DFT results

Crystal & Symmetry & Case & experimental value & Method & Remark & Result \\
\hline
NiMoO4 & Cmcm & (110) surface, 4.7 Å film & - & HSE & - & maximum local spin moment 1.717 μ_B \\
Na2BaFeV2O8 & P-3m1 & - & - & HSE & - & maximum local spin moment 3.649 μ_B \\
MnSb2O6 & P-31m & - & MnSb2O6 (trigonal chiral P321): ordered moment 4.6 μB (for Mn, 2.6 K, neutron powder diffraction) & N12 & - & maximum local spin moment 4.487 μ_B \\
tetragonal Na₂MnSnSe₄ & No. 82 & - & - & GGA-PBEsol & - & maximum local spin moment 4.113 μ_B \\
rhombohedral NaMnCl₃ & No. 148 & - & - & GGA-PBEsol & - & maximum local spin moment 4.426 μ_B; MAE (positive for easy axis) 0.004 meV atom⁻¹; volumetric magnetocrystalline anisotropy K_mc (positive for easy axis, negative for easy plane) 0.027 MJ/m³; M_orb for the most magnetic atomic species 0.003 μ_B \\
cubic CrAl & No. 227 & - & - & r²SCAN & - & maximum local spin moment 2.967 μ_B \\
monoclinic CaMnF₆ & No. 12 & (010) face, 14.3 Å thick film & - & r2SCAN+rVV10 & - & maximum local spin moment 2.562 μ_B \\
RbCrSe2 & R-3m & (11-20) surface, 7.6 Å film & - & HSE & - & maximum local spin moment 3.306 μ_B \\
cubic MnTiF₆ & No. 225 & (001) face, 11.9 Å thick film & - & HSE & - & maximum local spin moment 4.482 μ_B \\
alpha-V₂O₅ & No. 59 & Te_V center, 1 of 8 replaced & - & r²SCAN & doubtful & maximum local spin moment 0.408 μ_B \\
monoclinic Ga₁₂Al₂CN₁₃ & No. 5 & - & - & r²SCAN & doubtful: the moment doesn't fit the electron count, so bands are partly filled on this k-mesh & maximum local spin moment 0.313 μ_B \\
tetragonal AgFeS₂ & No. 122 & - & - & r2SCAN+rVV10 & - & maximum local spin moment 3.450 μ_B \\
trigonal CaInVF₆ & No. 149 & - & - & PBEsol+U & - & maximum local spin moment 1.851 μ_B \\
La2ZnCrO6 & R-3 & (11-20) surface, 5.5 Å film & - & r2SCAN+rVV10 & doubtful: the result may have an error that comes from the set-up or the analysis & maximum local spin moment 1.634 μ_B \\
Cr2Ag2SbS6 & C2/m & - & - & TASK & - & maximum local spin moment 3.211 μ_B \\
MgMn2F6 & R-3 & (0001) surface, 15.2 Å film & - & GGA-PBEsol & - & maximum local spin moment 4.325 μ_B \\